Simulation summary

DFT-PBEsol predicts that L11 NiCu (R-3m) ((0001) in-plane biaxial strain of -3.6%) has an out-of-plane strain ε_⊥ for the (0001) orientation of 2.406 %. DFT (LDA) predicts that tetragonal IrMn (P4/mmm) has a cell volume per atom of 12.2 Å3/atom. Measurements on IrMn (P4/mmm) find a volume of 13.53 Å³/atom (diffraction). DFT-PBE gives cubic KSrHfBiO₆ (F-43m) an a-axis length of 8.349 Å, a theoretical density of 6.963 g/cm³, an average distance from each atom to its closest neighbor of 2.248 Å, a shortest bond length from Sr to its first coordination sphere of 2.952 Å and a longest Sr–neighbour distance in the first coordination sphere of 2.952 Å. MACE-MPA-0 (machine-learned potential) gives rhombohedral MnB₂VO₆ (R-3) (remark: without LO-TO splitting) a highest Γ-point phonon frequency of 1084 cm⁻¹. PBE+D3(BJ) predicts that monoclinic WMo₃S₆Se₂ (Cm) (remark: doubtful) has a m_e* of 0.54 m₀. HSE06@PBE predicts that monoclinic Be₂MgZn₂O₅ (Cm) ((001) in-plane biaxial strain of +3%) has a calculated band gap of 4.20 eV. RPBE predicts that face-centered cubic nickel (+1.6% [001] uniaxial strain) has a density of states within about 0.2 eV of the Fermi energy of 1.675 states/eV per atom, an avg. Fermi velocity v_F of 2.781 10⁵ m/s, a spin polarization near the Fermi level of -80.40 % and a maximum site-projected spin moment of 0.648 Bohr magnetons. Experimentally, unstrained Ni (Fm-3m) has an ordered moment of 0.62 μB (for Ni, neutron scattering). MACE-MPA-0 (machine-learned potential) gives rhombohedral LuAl₂BO₆ (R32) a single-crystal elastic constant C11 of 211.1 GPa, a single-crystal elastic constant C12 of 254.6 GPa, a single-crystal elastic constant C13 of 50.90 GPa, a single-crystal elastic constant C33 of 283.2 GPa and a single-crystal elastic constant C44 of 2.15 GPa. GW (G0W0@PBE) predicts that B1 cadmium(II) sulfide has a calculated minimum direct band gap of 2.860 eV. When CdS (P63mc) is measured, the band gap is 2.4 eV (295 K). HSE06@PBE gives cubic Lu₂HgS₄ (Fd-3m) a calculated minimum direct band gap of 1.312 eV. PET-OMat-S (machine-learned potential) gives tetragonal WRuAl₃ (I4mm) (remark: without LO-TO splitting) a highest Γ-point phonon frequency of 399 cm⁻¹. rSCAN gives PdTeSe (P3m1) a density of states within about 0.2 eV of the Fermi energy of 0.439 states/eV per atom. GW (G0W0@PBE) predicts that cubic BaTiO3 (Pm-3m) has a calculated minimum direct band gap of 3.114 eV. Experiment gives it a band gap of 3.41 eV (thermal gap from high-temperature equilibrium conductivity (above 600 C), conductivity minimum vs PO2). DFT (LDA) gives rhombohedral CdSnS₃ (R3m) a calculated band gap of 0.00 eV. CHGNet 0.3.0 (machine-learned potential) predicts that orthorhombic GeSi₅ (Imm2) (+3% axial strain along [001] at fixed cross-section) (remark: without LO-TO splitting) has a highest Γ-point phonon frequency of 333 cm⁻¹. DFT-PBEsol predicts that tetragonal La₂FeAlO₆ (I4/m) (remark: doubtful) has a heat of formation of -2.94 eV per atom. MACE-MPA-0 (machine-learned potential) gives rock-salt nickel monoxide ((001) in-plane biaxial strain of -2%) (remark: not the ground state) a cell volume per atom of 9.3 Å3/atom. As measured, unstrained NiO (Fm-3m) has a volume of 9.12 Å³/atom (diffraction). DFT-PBEsol gives tetragonal Ag₄FCl₃ (P4/mmm) ((110) in-plane biaxial strain of -0.5%) an out-of-plane strain ε_⊥ for the (110) orientation of 0.606 %. MACE-MPA-0+D3(BJ) (machine-learned potential) predicts that monoclinic BiSbSeTe₂ (P2₁/m) has a G_VRH of 17.75 GPa and an E_Hill of 45.32 GPa. DFT (LDA) predicts that cubic Fe₃NiC (Pm-3m) has a magnetic moment of 1.16 Bohr magnetons per atom. LAK predicts that tetragonal HfZrTi₂O₈ (P-4m2) (remark: doubtful: it includes the strain energy of another functional's geometry) has a heat of formation of -3.62 eV per atom. PW91 gives cubic perovskite potassium nickel trifluoride (Pm-3m) a magnetic moment of 0.00 Bohr magnetons per atom. DFT-PBEsol gives tetragonal Fe₅Co₄Ni (P4/mmm) a cell volume per atom of 11.0 Å3/atom. rSCAN predicts that a 2D form of VWS₂Se₂ has a work function Φ of 5.74 eV.